{"formula": "21R-silicon carbide", "sg": "R3m, #160", "case": "(101̄0)-plane biaxial strain: +1.6%", "xc": "GFN1-xTB (tight binding)", "directionally averaged hole effective mass (harmonic mean) [m_0]": 0.987, "experiment": "unstrained SiC (alpha, wurtzite, P63mc): hole mass 1 m_e (300 K)"}
{"formula": "K3LiCr2O8", "sg": "P-3m1", "xc": "r2SCAN", "remark": "doubtful: it includes the strain energy of another functional's geometry", "formation energy from the elements [eV per atom]": -2.09}
{"formula": "PdPt₃Ge₂Si₂", "sg": "Pm, #6", "case": "(001)-plane biaxial strain: +2.4%", "xc": "PBE", "distance from Si to its farthest first-shell neighbor [Å]": 3.050, "out-of-plane strain normal to (001) [%]": -2.394}
{"formula": "lutetium monotelluride (LuTe)", "sg": "P6̄m2, #187", "xc": "PBE+D3(BJ)", "cell volume per atom [Å³ per atom]": 26.8, "experiment": "LuTe (Fm-3m): volume 26.48 Å³/atom (diffraction)"}
{"formula": "Sr2HfTiO6", "sg": "P4/mmm", "xc": "PBE", "cell volume per atom [Å³ per atom]": 13.2}
{"formula": "delta-titanium hydride", "sg": "Fm3̄m, #225", "xc": "r2SCAN", "density of states within about 0.2 eV of the Fermi energy [states/eV per atom]": 0.555, "mean carrier speed at the Fermi energy [10⁵ m/s]": 1.968}
{"formula": "CaWO₃", "sg": "Pm3̄m, #221", "xc": "PBEsol", "frequency of the lowest Γ-point optical mode (negative values denote imaginary frequencies) [cm-1]": -73.85}
{"formula": "ScAlN₂", "sg": "P4/mmm, #123", "xc": "r2SCAN", "calculated E_g^dir [eV]": 1.136}
{"formula": "MnCo₄Ni₃", "sg": "P4̄m2, #115", "xc": "PBE", "magnetization M [Bohr magnetons per atom]": 1.42}
{"formula": "Pb4C3Ge", "sg": "Cm", "xc": "LDA", "calculated bandgap energy [eV]": 0.00}
{"formula": "BaCaMg₄P₄", "sg": "P2/m, #10", "case": "(100)-plane biaxial strain: +3%", "xc": "r2SCAN", "directionally averaged hole effective mass (harmonic mean) [m_0]": 0.380, "average in-plane stress (tensile positive) [GPa]": 3.507}
{"formula": "Ta3Ti2WN6", "sg": "P3", "case": "+2.4% biaxial strain in the (0001) plane", "xc": "LDA", "density of states within about 0.4 eV of the Fermi energy [states/eV per atom]": 0.135, "E_strained − E_unstrained [meV atom⁻¹]": 26.95, "average in-plane stress (tensile positive) [GPa]": 16.29}